Q: What does rev-vdW-DF2 give for a sheet of VBr3 (R-3) (1 layer)?
A: The net spin moment is 0.50 Bohr magnetons per atom.

Task: estimate the GGA-PBEsol result for the (010) surface of CrTiHfN3 (Imm2) (8.6 Å film).
Answer: net spin moment 0.38 Bohr magnetons per atom

Q: What does r²SCAN give for a sheet of CrGaS2Br2 (Pmm2) (2 layers)?
A: The net spin moment is 0.50 Bohr magnetons per atom.

Q: What does GGA-PBEsol give for a (100) slab of ThCo₂As₂ (roughly 8 angstroms thick, using the ordered phase's crystallographic axes)?
A: The net spin moment is 0.10 Bohr magnetons per atom.

Q: What does r²SCAN give for La₂AlFeO₆ (P4/mmm, tetragonal)?
A: The net spin moment is 0.50 Bohr magnetons per atom.

Task: estimate the GGA-PBEsol result for Mn₂Fe₃Co₃ (R-3m, rhombohedral).
Answer: net spin moment 2.06 Bohr magnetons per atom

Task: estimate the GGA-PBE result for VTaO₄ (Pmn2₁, orthorhombic).
Answer: net spin moment 0.33 Bohr magnetons per atom

Task: estimate the DFT-LDA result for the (100) surface of CaMnO3 (Pnma) (10.7 Å film) (remark: not the ground state).
Answer: net spin moment 0.60 Bohr magnetons per atom

Task: estimate the HSEsol result for MnCo₂ZnF₈ (Pm, monoclinic).
Answer: net spin moment 0.92 Bohr magnetons per atom

Task: estimate the GGA-PBEsol result for Suzuki phase Na₆MnCl₈.
Answer: net spin moment 0.33 Bohr magnetons per atom

Q: What does GGA-PBEsol give for a (110) slab of MnAu₂ (I4/mmm, tetragonal) (7.1 Å thick film)?
A: The net spin moment is 1.40 Bohr magnetons per atom.

Q: What does AM05 give for RuFe2Ni (P4/mmm)?
A: The net spin moment is 1.68 Bohr magnetons per atom.

Task: estimate the GGA-PBEsol result for the (100) surface of Fe2As (P4/nmm) (8.9 Å film).
Answer: net spin moment 1.29 Bohr magnetons per atom

Q: What does rVV10 give for a free-standing 2D crystal of CrSiTe₃ (R-3, rhombohedral) (number of layers: 3)?
A: The net spin moment is 0.60 Bohr magnetons per atom.

Task: estimate the GGA-PBEsol result for a (110) slab of MnFePtNi (P4mm, tetragonal) (11.4 Å thick film).
Answer: net spin moment 1.89 Bohr magnetons per atom

Q: What does DFT-LDA give for 1T-CrTe₂?
A: The net spin moment is 0.81 Bohr magnetons per atom.
When it is measured, the saturation moment per atom is 0.5667 μB.

Q: What does GGA-PBEsol give for a (100) film of HfWNi4 (about 8 Å thick ({001} on the underlying tetragonal axes), with Co for the outermost Ni)?
A: The net spin moment is 0.24 Bohr magnetons per atom.

Task: estimate the DFT-LDA result for CdMnZnTe₃ (Imm2, orthorhombic).
Answer: net spin moment 0.83 Bohr magnetons per atom

Q: What does GGA-PBEsol give for a (110) slab of Heusler FeCo₂Ge (Fm-3m, cubic) (6.0 Å thick film)?
A: The net spin moment is 1.25 Bohr magnetons per atom.

Q: What does GGA-PBEsol give for a (110) slab of rock-salt EuO (3.5 Å thick film)?
A: The net spin moment is 3.47 Bohr magnetons per atom.

Q: What does GGA-PBEsol give for the (101) surface of NdCo2Ge2 (I4/mmm) (7.3 Å film) (remark: not the ground state)?
A: The net spin moment is 0.67 Bohr magnetons per atom.

Q: What does GGA-PBEsol give for a (110) slab of CoAgAl₂ (P4mm, tetragonal) (4.5 Å thick film)?
A: The net spin moment is 0.00 Bohr magnetons per atom.

Task: estimate the DFT-LDA result for a (110) slab of Ni₂MnFe (P4/mmm, tetragonal) (7.4 Å thick film).
Answer: net spin moment 1.94 Bohr magnetons per atom

Q: What does GGA-PBE give for a (110) slab of CoFe (~12 Å thick, outermost Fe replaced by Mn)?
A: The net spin moment is 2.33 Bohr magnetons per atom.

Q: What does r²SCAN give for a (111) slab of TiCo₃ (with a thickness of about 8 Å) (remark: doubtful)?
A: The net spin moment is 0.75 Bohr magnetons per atom.

Q: What does LDA+U give for the (100) surface of VNbO4 (I-4m2) (7.7 Å film)?
A: The net spin moment is 0.33 Bohr magnetons per atom.

Task: estimate the r²SCAN result for ordered Mg₀.₅Zn₀.₅VF₅ (C2, monoclinic).
Answer: net spin moment 0.29 Bohr magnetons per atom

Q: What does LDA (VWN)+U give for a free-standing 2D crystal of CoCl₂ (P-3m1, trigonal) (1L)?
A: The net spin moment is 1.00 Bohr magnetons per atom.

Task: estimate the GGA-PBEsol result for a (11-20) slab of NiAs-type CrTe (6.1 Å thick film).
Answer: net spin moment 1.82 Bohr magnetons per atom

Q: What does GGA-PBE give for YNi2Pt3 (Cmmm)?
A: The net spin moment is 0.00 Bohr magnetons per atom.

Task: estimate the DFT-LDA result for molysite (FeCl₃) (remark: not the ground state).
Answer: net spin moment 1.25 Bohr magnetons per atom

Q: What does GGA-PBEsol give for NiFe (P4/mmm)?
A: The net spin moment is 1.56 Bohr magnetons per atom.
Measurements on Fe0.5Ni0.5 (alloy, Fm-3m) find a saturation moment per atom of 1.65 μB (magnetisation).